First-principles data

We ran GW (G0W0@PBE) on rhombohedral SrNiF6 [R-3] (lattice fixed to that of CaNiF6) and found that its computed direct band gap is 4.576 eV.
We ran HSE on orthorhombic ordered Mg0.5Zn0.5O [Pmmn] (biaxial ε∥ = +0.75%, (100) plane) and found that its computed direct band gap is 4.629 eV. Experimentally, Mg0.5Zn0.5O (alloy, P63mc) has a band gap of 4.5 eV (film).
We ran HSE on BaGeF6 [R-3m] and found that its computed direct band gap is 8.509 eV.
When hexagonal AlS [P6_3/mmc] is calculated with HSE06+D3, the computed direct band gap is 3.265 eV.